First-principles data

According to LDA+U, ErHBr₂ [P6₃/mmc, no. 194] has a calculated Eg of 1.37 eV.
According to DFT-HSE06, half-Heusler CoZrAs ((001) in-plane biaxial strain of +2.4%, no out-of-plane cell relaxation) has a calculated Eg of 1.72 eV.
According to DFT-HSE06, VAu₃S₂Te₂ [Cmm2, no. 35] has a calculated Eg of 0.94 eV.
At the DFT-PBEsol level, NbSc₂LiO₆ [R3, no. 146] shows a calculated Eg of 3.81 eV.
According to DFT-r2SCAN, PdCs₂F₆ [P-3m1, no. 164] has a calculated Eg of 2.76 eV.
According to r2SCAN+D3(BJ), 1T-SnSe₂ (+3% shear, axes [11-20] and [1-100]) has a calculated Eg of 0.76 eV. As measured, unstrained SnSe2 (P-3m1) has a band gap of 1.23 eV (piezoreflectance and absorption).
According to HISS, GaAlCuS₃Br [Cm, no. 8] has a calculated Eg of 3.06 eV.
At the DFT-HSE06 level, PdF4 [Fdd2] shows a calculated Eg of 2.98 eV.
According to HSEsol, Fr2MnI2Cl4 [I4/mmm] (+1% biaxial strain in the (001) plane, other dimensions held) has a calculated Eg of 0.86 eV.
At the DFT-HSE06 level, Sc₂MgN [R-3m, no. 166] shows a calculated Eg of 0.00 eV.
According to DFT-r2SCAN, Al₂Y [P6/mmm, no. 191] ((0001) in-plane biaxial strain of +2%, no out-of-plane cell relaxation) has a calculated Eg of 0.00 eV. As measured, unstrained Al2Y (Fd-3m) has a band gap of 0 eV (a metal, no gap).
At the DFT-HSE06 level, LiCa2AlO4 [I-42m] shows a calculated Eg of 4.95 eV.
At the GLLB-SC level, chalcopyrite MgSiP₂ shows a calculated Eg of 2.48 eV. Experiment gives it a band gap of 2.03 eV (chalcopyrite).
According to RS-DDH, MgCd2Cl6 [C2/m] has a calculated Eg of 6.55 eV.
According to vdW-DF2, InHfN₂ [P4/mmm, no. 123] has a calculated Eg of 0.00 eV.
At the HISS level, L10 PdMn [P4/mmm, no. 123] shows a calculated Eg of 0.00 eV.
At the DFT-HSE06 level, Hf4C [Pm-3m] shows a calculated Eg of 0.00 eV.
According to DSH, ZnMgKBO₃Br₂ [R3, no. 146] has a calculated Eg of 7.85 eV.
According to TASK, wurtzite CdO [P63mc] has a calculated Eg of 0.97 eV. In experiments on CdO (Fm-3m), the band gap is 0.8 eV.
At the DFT-r2SCAN level, ZnHg₃SnS₅ [R3m, no. 160] shows a calculated Eg of 0.32 eV.
At the DFT-HSE06 level, SrHfF6 [R-3m] (on the lattice of SrTiF6) shows a calculated Eg of 9.34 eV.
According to MS-PBEl, Ru₃AlTa [Cmcm, no. 63] has a calculated Eg of 0.00 eV.
According to DFT-HSE06, GaB₃Sb₂As₂ [Cm, no. 8] (-2% strain applied along the [010] axis) (remark: doubtful: so small a gap may close between the k-points) has a calculated Eg of 0.05 eV.
At the DFT-HSE06 level, Na₄H₃F [I4/mmm, no. 139] shows a calculated Eg of 5.08 eV.